We ran WC on InGaP2N4O2 [P1] (remark: doubtful: it includes the strain energy of another functional's geometry) and found that its E_mix (ref. GaPN2O and InPN2O, both Cm) is -0.814 meV atom⁻¹.

When a (11-20)-oriented film of As (about 10 Å thick, with Sb for the outermost As) is calculated with HSE06, the calculated direct band gap is 0.425 eV.

We ran LDA on CoNiSi4 [R-3m] and found that its DOS within ~0.2 eV of EF is 0.178 states/eV per atom.

We ran r2SCAN on In substituting for Sn (In_Sn) in SnGe [F-43m] (25% In) and found that its DOS within ~0.4 eV of EF is 0.304 states/eV per atom.

When Sn2S3Se [Ima2] is calculated with LDA, the calculated largest energy gap near the Fermi level is 0.587 eV and the calculated highest occupied to lowest unoccupied eigenvalue gap is 0.587 eV.

When a (0001) film of Fe (about 10 Å thick, with Co for the outermost Fe) is calculated with PBEsol (remark: doubtful), the magnetic moment is 0.71 Bohr magnetons per atom.

When TiMoAl4 [Amm2] (under -1% of biaxial strain in the (010) plane (on the ordered crystal's own axes)) is calculated with PBEsol, the DOS within ~0.4 eV of EF is 0.619 states/eV per atom.

We ran r2SCAN on the (11-20) surface of LuThAl6 [P-6m2] (12.6 Å film) and found that its DOS within ~0.2 eV of EF is 0.437 states/eV per atom.

We ran MACE-MPA-0 (machine-learned potential) on PbF2 [Fm-3m] and found that its atomic volume is 18.1 A^3/atom. In experiments on PbF2 (Fm-3m), the volume is 18.02 Å³/atom (diffraction).

When MnSb2Se4 [C2/m] is calculated with rev-vdW-DF2, the maximum atom-resolved spin moment is 4.165 Bohr magnetons.

When CsCl-type AuZn is calculated with r2SCAN, the lattice parameter a is 3.152 Å. In experiments on it, a = 3.152 Å (CsCl type (B2)).

We ran PBE+D3 on the (0 0 1) Sn2GeSi surface [C2/m] (15.0 Å film, hydrogen-capped) (remark: doubtful: it includes the strain energy of another functional's geometry) and found that its surface energy referenced to the bulk and molecular H2 is 0.818 J m-2.